Formula & Space group & System & Method & Remark & Result & experimental value \\
\hline
strontium indium iodide (SrIn$_{2}$I$_{8}$) & C2/m, no. 12 & - & optB86b-vdW & - & energy of formation -0.79 eV/atom & - \\
AlAsO4 & P-421m & - & r²SCAN & - & shear modulus 156 GPa; Young's modulus 383 GPa & - \\
sodium palladium silicide (NaPdSi) & P4/nmm, no. 129 & - & r²SCAN & - & bulk modulus 48 GPa & - \\
sodium tantalum telluride (NaTaTe$_{2}$) & P31m, no. 157 & - & r2SCAN+rVV10 & - & bulk modulus 50 GPa & - \\
Hg$_{2}$H$_{3}$F$_{3}$O$_{2}$ & P2$_{1}$, no. 4 & - & r2SCAN+rVV10 & - & energy of formation -1.26 eV/atom & - \\
Li-Pt compound LiPt$_{2}$ & P$\bar{3}$m1, no. 164 & - & r2SCAN+D4 & - & volume 14.2 Å³/atom & LiPt2 (Fd-3m): volume 18.29 Å³/atom (diffraction) \\
copper indium aluminum fluoride (CuIn$_{2}$Al$_{2}$F$_{15}$) & P$\bar{1}$, no. 2 & - & r2SCAN+rVV10 & - & bulk modulus 44 GPa & - \\
Y$_{2}$C$_{3}$Te(11$\bar{2}$) slab & C2/m, no. 12 & - & r2SCAN+rVV10 & - & surface energy 0.58 J/m2 & - \\
ErBiS3 & Pnma & (100) surface, slab: large & the study of adsorption in HSE06+D4 (starting from r2SCAN+rVV10's structures) & - & adsorption energy of H by HSE06+D4 0.15 eV & - \\
indium gallium oxide (InGaO$_{3}$) & R3c, no. 161 & - & r²SCAN & - & bulk modulus 186 GPa & - \\
lithium strontium iridium oxide (LiSr$_{2}$IrO$_{6}$) & P1, no. 1 & - & r²SCAN & - & bulk modulus 78 GPa & - \\
platinum titanium oxide (PtTi$_{4}$O$_{10}$) & P4$_{2}$/mnm, no. 136 & - & r2SCAN+U & - & volume 10.6 Å³/atom & - \\
Cs3Nb9Sb7 & P-6m2 & no spin & r2SCAN+rVV10 & - & energy of formation -0.36 eV/atom & - \\
MgB$_{2}$N$_{2}$ & R$\bar{3}$m, no. 166 & - & r²SCAN & - & net moment 0.00 μB/atom & - \\
lithium strontium iridium oxide (LiSr$_{7}$Ir$_{16}$O$_{48}$) & Cm, no. 8 & - & r²SCAN & the magnetic order is undecided & largest atomic moment 0.73 μB; magnetisation 0.01 T; lead of parallel spins over the best other order -11 meV per magnetic atom & - \\
MnIr4Ga3 & Im-3m & (211) surface & r²SCAN & - & work function 4.91 eV & - \\